Simulation summary

## Mn₂SeSO₈ (Amm2), biaxial ε_∥ = +2%, (001) plane
PBE+U results
max. atomic spin moment m$_{s}$: 4.691 Bohr magnetons

## HfVN$_{2}$ (Ama2, no. 40)
GGA-PBE results
ρ$_{calc}$: 10.36 g cm⁻³
nearest-neighbor distance averaged over all atoms: 2.149 Å
unit-cell parameter a: 5.340 Å
b: 10.37 Å
unit-cell edge length c: 5.964 Å

## MoSiC$_{2}$ (P3m1, no. 156), +3% uniaxial strain along [0001]
PET-OMat-S (machine-learned potential) results
E$_{strain}$: 10.28 meV/atom
uniaxial stress (tension positive): 10.22 GPa

## B2AsSb (P-4m2), +1% biaxial strain in the (001) plane
GW (G0W0@PBE) results
calculated min. direct gap: 1.330 eV

## Ti$_{4}$Fe$_{2}$O (C2/m, no. 12)
PET-OMAD-S (machine-learned potential) results
bulk modulus B$_{0}$: 166 GPa

## rock-salt CaO (Fm-3m)
rSCAN results
V/N: 14 Å3/atom
experiment: volume 13.95 Å³/atom (298 K, diffraction)

## MnFe$_{3}$Pd$_{2}$Pt$_{2}$ (P4mm, no. 99)
GGA-PBEsol results
N(E) within ~0.2 eV of E$_{F}$: 0.688 states/eV per atom
spin polarisation near the Fermi level: -49.82 %
max. atomic spin moment m$_{s}$: 3.707 Bohr magnetons

## Hf$_{2}$ZrTiSi$_{4}$ (Pm, no. 6)
PET-MAD-S 1.6 (machine-learned potential) results
min. optical phonon freq. at Γ (imag. as negative): 117.1 cm⁻¹

## Li2SbNbO6 (R3)
GGA-PBE results
ΔE$_{f}$: -2.1 eV per atom

## C (Fd-3m), +0.5% biaxial strain in the (001) plane
GLLB-SC results
calculated min. direct gap: 6.793 eV
experiment: unstrained C (diamond, Fd-3m): smallest direct gap 7.3 eV (Γ25'v to Γ15c)

## ZrPt$_{3}$Si$_{4}$ (Pm, no. 6), -1.5% biaxial strain in the (001) plane
SevenNet-l3i5 (machine-learned potential) results
V/N: 16 Å3/atom

## Pt3SeS5, sheet, +0.75% biaxial strain in its plane
rSCAN results
remark: doubtful
CBM depth below vacuum: 4.8 eV

## Cu$_{4}$NF (P$\bar{4}$3m, no. 215)
GGA-PBEsol results
V/N: 13 Å3/atom

## SrPbZrTiO6 (I-4)
LDA results
calculated min. direct gap: 2.537 eV

## HfTaC$_{2}$ (P4/mmm, no. 123)
r²SCAN results
N(E) within ~0.2 eV of E$_{F}$: 0.251 states/eV per atom

## In$_{4}$GaP$_{3}$Sb$_{2}$ (R3m, no. 160), -4.5% biaxial strain in the (11-20) plane
WC results
V/N: 27 Å3/atom